We ran DFT (PBEsol) on SnCdTeSe in P4/mmm and found that its atomic volume is 26.6 Å^3/atom.
When In2NSb in R3m is calculated with vdW-DF-cx, the atomic volume is 24.4 Å^3/atom.
We ran SevenNet-l3i5 (machine-learned potential) on Y6C2N in C2/m (+3% biaxial strain in the (010) plane) and found that its atomic volume is 23.5 Å^3/atom.
When sulfur trioxide in P21/c (+6.75% shear strain between [001] and [010]) is calculated with rev-vdW-DF2, the hole eff. mass (directional harmonic avg.) is 3.772 m_0, the median energy of optical transitions is 10.13 eV, the E_strained − E_unstrained is 1.668 meV/atom and the shear stress σs is 0.600 GPa.
When NbW6Al in P4/mmm is calculated with DFT (PBEsol), the atomic volume is 15.8 Å^3/atom.
We ran AM05+U+SOC on cesium manganese bromide in P63/mmc (-2% biaxial strain in the (0001) plane) (remark: not the ground state) and found that its maximum site-projected spin moment is 4.600 μB and its largest absolute orbital contribution to an atom's magnetic moment is 0.007 μB. As measured, unstrained CsMnBr3 (P63/mmc) has an ordered moment of 3.3 μB (for Mn, neutron diffraction).
We ran TM on IrPt6Ag3 in P3m1 (remark: doubtful) and found that its density of states N(E) averaged over approximately EF ± 0.2 eV is 1.022 states/eV per atom.
We ran DFT (r2SCAN) on CrCo7 in P-6m2 (remark: doubtful) and found that its formation energy is 0.08 eV atom⁻¹.
When B2 NiMn is calculated with DFT (r2SCAN), the magnetic moment is 2.42 μB per atom.
When Ti2CoPt2CuAl2 in P-4m2 is calculated with N12 (remark: not the ground state), the density of states N(E) averaged over approximately EF ± 0.2 eV is 0.510 states/eV per atom, the spin polarization P close to the Fermi level is -13.14 % and the maximum site-projected spin moment is 1.377 μB.
We ran DFT (PBEsol) on BaMgAu2Zn in F222 (I-4m2 order) and found that its atomic volume is 23.1 Å^3/atom.
When Hf2GeSiO8 in I-4 is calculated with MS2, the calculated direct gap Eg,dir is 5.053 eV.